Q: What does r²SCAN give for SrOsSiO<sub>5</sub> (C2/c)?
A: The spin polarisation of the current along its most favourable direction is 0.0 %, the maximum altermagnetic spin splitting is 0.00 eV, the average altermagnetic spin splitting is 0.000 eV and the altermagnetic (AM) stabilisation energy ΔE = min(E<sub>non</sub>-AM) − min(E<sub>AM</sub>) is -1.3 meV per magnetic atom.

Task: estimate the HSE result for Ba<sub>3</sub>SrTa<sub>2</sub>O<sub>9</sub> (P-3m1).
Answer: calculated lowest direct bandgap 5.12 eV, ρ<sub>calc</sub> 7.16 g/cm3 and decomposition energy (negative if stable) 14 meV/atom

Q: What does r²SCAN give for BaHfTe<sub>3</sub> (P6<sub>3</sub>/mmc)?
A: The cell volume per atom is 35.1 A^3/atom.

Q: What does r2SCAN+rVV10 give for lithium aluminum disulfide (P4<sub>1</sub>2<sub>1</sub>2)?
A: The net magnetic moment μ is 0.00 μ_B/atom.

Q: What does r2SCAN+rVV10 give for chabazite-type aluminium phosphate (remark: without LO-TO splitting)?
A: The highest Γ-point phonon frequency is 1256 cm-1.

Task: estimate the r2SCAN+rVV10 result for defect chalcopyrite mercury gallium telluride (I-4).
Answer: ρ<sub>calc</sub> 6.34 g/cm3, decomposition energy (negative if stable) -20 meV/atom and cohesive energy (E<sub>coh</sub>) 2.75 eV/atom
Measurements on HgGa2Te4 (I-4) find a density of 6.42 g/cm³ (direct experimental density, not x-ray).

Task: estimate the GGA-PBE result for BaMg<sub>4</sub>Si<sub>3</sub> (P4/mmm).
Answer: ρ<sub>calc</sub> 2.88 g/cm3, decomposition energy (negative if stable) -11 meV/atom, cohesive energy (E<sub>coh</sub>) 2.98 eV/atom and density of states at the Fermi energy 0.18 per eV per atom

Task: estimate the r²SCAN result for Li<sub>2</sub>La<sub>6</sub>As<sub>7</sub> (R-3).
Answer: net magnetic moment μ 0.00 μ_B/atom

Task: estimate the r²SCAN result for SrMnO<sub>2</sub> (P6<sub>3</sub>mc).
Answer: stabilization energy of the most stable spin configuration found, collinear or not, relative to the trial's own configuration 4.4 meV per magnetic atom, noncollinear stabilization energy with the crystal structure held fixed 7.0 meV per magnetic atom, relative spin angle θ for the closest neighbors that are not collinear 120 deg, energy lowering from the most stable collinear to a non-collinear spin structure 4.4 meV per magnetic atom, energy gain of noncoplanar order over the lowest coplanar or collinear state 0.0 meV per magnetic atom and E<sub>FM</sub> − E<sub>min</sub> (minimum over collinear and non-collinear orders) 63 meV per magnetic atom

Task: estimate the r2SCAN+rVV10 result for SbAs<sub>3</sub>Se<sub>6</sub> (Cm).
Answer: ρ<sub>calc</sub> 5.47 g/cm3 and cohesive energy (E<sub>coh</sub>) 2.96 eV/atom

Task: estimate the HSE result for BaLaMgTaO<sub>6</sub> (I-4).
Answer: net magnetic moment μ 0.00 μ_B/atom

Task: estimate the r²SCAN result for LiGd2ZnAl2 (C2/m).
Answer: elastic shear modulus 41.8 GPa and Young's modulus E 102 GPa

Q: What does r²SCAN give for ZrCu<sub>2</sub>Be<sub>2</sub>Al (Cmmm)?
A: The net magnetic moment μ is 0.00 μ_B/atom.

Task: estimate the r2SCAN+U result for CsRbNi2F6 (P4/mmm).
Answer: ρ<sub>calc</sub> 5.29 g/cm3 and decomposition energy (negative if stable) 29 meV/atom

Task: estimate the r2SCAN+U result for Li<sub>2</sub>AgFeO<sub>4</sub> (I-4m2).
Answer: ρ<sub>calc</sub> 5.23 g/cm3 and decomposition energy (negative if stable) 67 meV/atom

Task: estimate the PBEsol+DMFT at 600 K with a fixed double counting result for Fe<sub>4</sub>H (I-42m) (double counting: fixed, kelvin: 600).
Answer: percentage of magnetic-ion-derived states at the poorer edge of the DMFT gap E<sub>g</sub>, reported as 0 if E<sub>g</sub> is zero or set by a wide band 0.0 %

Q: What does r2SCAN+U give for fergusonite yttrium niobate?
A: The net magnetic moment μ is 0.00 μ_B/atom.

Task: estimate the r2SCAN+U result for KPdCrF6 (R-3m).
Answer: ρ<sub>calc</sub> 3.86 g/cm3 and decomposition energy (negative if stable) 35 meV/atom

Q: What does r²SCAN give for Y2Al (Pnma) (no spin)?
A: The cell volume per atom is 26.7 A^3/atom.

Q: What does r²SCAN give for Cs<sub>3</sub>TaTe<sub>4</sub> (P-42<sub>1</sub>c)?
A: The ρ<sub>calc</sub> is 4.56 g/cm3 and the decomposition energy (negative if stable) is -90 meV/atom.

Q: What does r²SCAN give for erbium arsenide (P6<sub>3</sub>/mmc)?
A: The ρ<sub>calc</sub> is 8.33 g/cm3 and the density of states at the Fermi energy is 0.075 per eV per atom.

Task: estimate the the learned potential PET-MAD, at its own relaxed structure and not DFT's result for PdBi (P63/mmc).
Answer: V<sub>0</sub> (MLIP-relaxed structure) 22.64 A^3/atom, MLIP formation energy (MLIP-relaxed structures) -0.303 eV/atom and ΔE<sub>MLIP</sub> vs. competing phases (all phases MLIP-relaxed) -27 meV/atom
As measured, it has a volume of 22.04 Å³/atom (diffraction).

Task: estimate the r2SCAN+U+rVV10 result for Co2SiO4 (Fd-3m).
Answer: calculated energy band gap 2.58 eV

Q: What does r2SCAN+rVV10 give for GdNiGa<sub>4</sub> (Cmcm)?
A: The maximum on-site magnetic moment is 7.06 Bohr magnetons, the μ<sub>0M</sub> is 0.00 T, the absolute value of the spin polarization at E<sub>F</sub> is 0.0 % and the min(E<sub>non</sub>-FM) − E<sub>FM</sub> is -8 meV per magnetic atom.